- orthorhombic NbScGe2 (Pmn2_1): GGA-PBE cell volume per atom 17.8 A^3/atom
- wurtzite lithium fluoride (P6_3mc): GGA-PBEsol cell volume per atom 10.0 A^3/atom [experiment: LiF (Fm-3m): volume 8.17 Å³/atom (diffraction)]
- monoclinic scandium orthoaluminate (C2/m), (001) biaxial strain, ε = -1.6%: GGA-PBEsol static εr 11.6
- VTa2NbSe8 (Pmmm): r²SCAN electronic DOS in a window of about ±0.4 eV centered on the Fermi energy 0.497 states/eV per atom, spin polarization near the Fermi level 29.48 %, highest spin magnetic moment among all atomic sites 1.726 μ_B
- orthorhombic Al6CoRh3Ru2 (Pmmm), uniaxial strain ∥ [001]: -2%: GGA-PBE cell volume per atom 13.1 A^3/atom
- Sc2InGaSe6 (R3), +2% biaxial strain in the (0001) plane: GGA-PBEsol cell volume per atom 24.0 A^3/atom
- Bi (P4/nmm), at 2 GPa: MACE-MPA-0 (machine-learned potential) cell volume per atom 33.1 A^3/atom [experiment: Bi (R-3m) at ambient pressure: volume 35.07 Å³/atom (78 K, diffraction)]
- rhombohedral ordered CdSe0.5Te0.5 (R3m): WC (remark: doubtful: the gap is so narrow that the bands may be crossed or inverted) calculated minimum vertical band gap 0.144 eV